SevenNet-0+D3(BJ) (machine-learned potential) predicts that BaSrZrSnO6 (P4_2/mmc) has a mean atomic volume of 14.4 Å3/atom.
PET-MAD-S 1.6 (machine-learned potential) predicts that orthorhombic distrontium silicide (Pnma) (under biaxial strain of +0.75% in the (010) plane) has a mean atomic volume of 33.7 Å3/atom. In the lab, unstrained Sr2Si (Pnma) shows a volume of 33.35 Å³/atom (diffraction).
GFN1-xTB (tight binding) predicts that Ge3Si7 (Cm) (under biaxial strain of -1% in the (100) plane) has a mean atomic volume of 22.4 Å3/atom.
r2SCAN+rVV10 predicts that gold (I4/mmm) has a mean atomic volume of 17.5 Å3/atom. Experiment gives Au (Fm-3m) a volume of 16.88 Å³/atom (293 K, diffraction).
GGA-PBE predicts that HfNb3Si8 (C222) has a mean atomic volume of 15.1 Å3/atom.
SevenNet-0 (machine-learned potential) gives pyrophanite (MnTiO3) (R-3) a mean atomic volume of 11.2 Å3/atom. Measurements on it find a volume of 10.89 Å³/atom (diffraction).
MACE-MPA-0 (machine-learned potential) predicts that ZrNb2N3 (C2/m) has a mean atomic volume of 11.5 Å3/atom.
GGA-PBEsol gives cubic lead titanate (Pmmm prior to relaxation) a mean atomic volume of 12.1 Å3/atom. In the lab, PbTiO3 (P4mm) shows a volume of 12.68 Å³/atom (298 K, diffraction).
GGA-PBEsol gives Hg4TeSe2S (P-42m) (remark: doubtful) a mean atomic volume of 29.5 Å3/atom.
PBE+D3(BJ) gives zirconium disulfide (P-3m1) a mean atomic volume of 21.8 Å3/atom.
GGA-PBE predicts that KNaF2 (R-3m) has a mean atomic volume of 16.2 Å3/atom.
SCAN predicts that MgPt2In3 (R3m) has a mean atomic volume of 20.9 Å3/atom.
SevenNet-l3i5+D3(BJ) (machine-learned potential) predicts that WMoSe4 (P-6m2) (under biaxial strain of +1% in the (0001) plane) has a mean atomic volume of 20.3 Å3/atom.
MACE-MPA-0 (machine-learned potential) predicts that LuCN (C2/m) (remark: doubtful: it relaxed to a cell whose proportions differ from the given one's by over 8%) has a mean atomic volume of 13.2 Å3/atom.
GGA-PBE gives ZrSn2GeO8 (I-4) a mean atomic volume of 11.3 Å3/atom.
r²SCAN predicts that Sn3SiO8 (R-3) has a mean atomic volume of 10.1 Å3/atom.
PBE+D3(BJ) predicts that 1T-SnSe2 (P-3m1) (+2% biaxial strain in the (0001) plane) has a mean atomic volume of 25.8 Å3/atom. In experiments on unstrained SnSe2 (P-3m1), the volume is 25.73 Å³/atom (diffraction).
GGA-PBEsol predicts that Sn3Ge2Si (Imm2) has a mean atomic volume of 27.8 Å3/atom.
GGA-PBEsol gives LuYO3 (P3m1) (under uniaxial strain of +1% in the [11-20] direction) a mean atomic volume of 12.9 Å3/atom.
PET-OMat-S (machine-learned potential) predicts that Zn4SeS3 (P-43m) has a mean atomic volume of 21.0 Å3/atom.
rigid-ion Morse (force field) predicts that tetragonal barium titanate (P4mm) (under uniaxial strain of +1.2% in the [110] direction) has a mean atomic volume of 12.9 Å3/atom. Measurements on unstrained BaTiO3 (P4mm) find a volume of 12.81 Å³/atom (298 K, diffraction).
GGA-PBEsol predicts that TaMoN (P4/nmm) has a mean atomic volume of 12.2 Å3/atom. In the lab, it shows a volume of 12.34 Å³/atom (diffraction).
r²SCAN gives fcc rhodium a mean atomic volume of 13.9 Å3/atom. As measured, Rh (Fm-3m) has a volume of 13.75 Å³/atom (diffraction).
PET-OMat-S (machine-learned potential) predicts that nickel disilicide (Fm-3m) (under uniaxial strain of +1.2% in the [001] direction) has a mean atomic volume of 13.4 Å3/atom. In experiments on unstrained NiSi2 (Fm-3m), the volume is 13.17 Å³/atom (diffraction).
r²SCAN predicts that MgSc2Ga2 (P4/mbm) (+1.5% biaxial strain in the (001) plane) has a mean atomic volume of 20.1 Å3/atom. Measurements on unstrained MgSc2Ga2 (P4/mbm) find a volume of 20.07 Å³/atom (293 K, diffraction).
r2SCAN+rVV10 gives Cr2OSI2 (Pmm2) a mean atomic volume of 23.2 Å3/atom.
GGA-PBEsol predicts that MgGeFe4O8 (F-43m) (without spin polarization) has a mean atomic volume of 9.5 Å3/atom.
rev-vdW-DF2 predicts that TiReSe4 (P-6m2) has a mean atomic volume of 21.1 Å3/atom.
GGA-PBEsol gives MnMg (Pm-3m) (remark: not the ground state; doubtful) a mean atomic volume of 16.1 Å3/atom.
r²SCAN gives Sc3GaN4 (P4/mmm) a mean atomic volume of 11.0 Å3/atom.
PET-OMAD-S (machine-learned potential) gives rocksalt lithium bromide (Fm-3m) a mean atomic volume of 19.8 Å3/atom. In the lab, LiBr (Fm-3m) shows a volume of 20.81 Å³/atom (diffraction).
PBE+D3(BJ) predicts that As4P3Cl3 (Pc) (under biaxial strain of +2.25% in the (001) plane) has a mean atomic volume of 24.6 Å3/atom.